Simulation summary

Sc2AlN3 (#12) | GGA-PBE | mean atomic volume 10.6 Å³ per atom
SnGe3S6Se2 (#1) | GGA-PBEsol | mean atomic volume 25.5 Å³ per atom
Ba2CoCuO6 (#164) | SevenNet-0 (machine-learned potential) | mean atomic volume 14.0 Å³ per atom
MgZn2 (#63) | GGA-PBEsol | mean atomic volume 16.3 Å³ per atom [experimental value: MgZn2 (P63/mmc): volume 16.23 Å³/atom (diffraction)]
Ag2PdH2 (#139) | GGA-PBE (remark: doubtful: it relaxed to a cell whose proportions differ from the given one's by over 8%) | mean atomic volume 11.8 Å³ per atom
Pb2SnHfO6 (#99) | MACE-MPA-0 (machine-learned potential) | mean atomic volume 14.4 Å³ per atom
Al2PAs (P3m1) | GGA-PBE | mean atomic volume 22.2 Å³ per atom
KAgBr2 (P-3m1) | r²SCAN | mean atomic volume 29.3 Å³ per atom
InAlO3 (#161) | GGA-PBE | mean atomic volume 10.6 Å³ per atom
W2Ta2SeSTe6 (#6) | GGA-PBEsol | mean atomic volume 24.0 Å³ per atom
alpha-GaN | PET-OMat-S (machine-learned potential) | mean atomic volume 11.8 Å³ per atom [experimental value: volume 11.52 Å³/atom (diffraction)]
Al3InGa2As6 (P1) | GGA-PBEsol | mean atomic volume 23.7 Å³ per atom
vacancy-ordered double perovskite Cs2ZrCl6 | GGA-PBEsol | mean atomic volume 30.9 Å³ per atom [experimental value: volume 31.50 Å³/atom (diffraction)]
Ti2Cl3Br3 (#6) | PBE+D3(BJ) | mean atomic volume 25.4 Å³ per atom
BaAl2Te4 (#97) | PET-MAD-S 1.6+D3(BJ) (machine-learned potential) | mean atomic volume 34.8 Å³ per atom [experimental value: BaAl2Te4 (P4/nbm): volume 34.77 Å³/atom (diffraction)]
BaCaZr2O6 (P4/mmm) | LDA | mean atomic volume 13.7 Å³ per atom
CsSnIBr2 (P4/mmm) | r²SCAN | mean atomic volume 42.8 Å³ per atom
Co3Fe (#221) | PET-OMat-S (machine-learned potential) | mean atomic volume 11.1 Å³ per atom
Te3Se (#229) | LAK | mean atomic volume 31.2 Å³ per atom
LiPd2Sn (#225) | GGA-PBE | mean atomic volume 16.0 Å³ per atom [experimental value: volume 15.36 Å³/atom (diffraction)]
M'-LuTaO4 (#13) | r²SCAN | mean atomic volume 11.9 Å³ per atom [experimental value: volume 11.92 Å³/atom (diffraction)]
MgZnO2 (#8) | GGA-PBE | mean atomic volume 12.3 Å³ per atom
Ta3CN2 (#8) | SevenNet-l3i5 (machine-learned potential) | mean atomic volume 11.1 Å³ per atom
LaGe2NbO8 (#119) | SevenNet-0 (machine-learned potential) | mean atomic volume 13.1 Å³ per atom